CdSbSe3, neutral Sb vacancy in a sheet, 30-atom cell
functional: DFT-LDA
theoretical largest eigenvalue gap in the neighborhood of the Fermi level: 0.467 eV
theoretical occupied-unoccupied gap: 0.000 eV

stishovite (SiO2) in No. 136
functional: MS2
theoretical largest eigenvalue gap in the neighborhood of the Fermi level: 6.185 eV
theoretical occupied-unoccupied gap: 6.185 eV
experimental value: optical gap 8.75 eV (single crystal, 290 K, optical absorption threshold)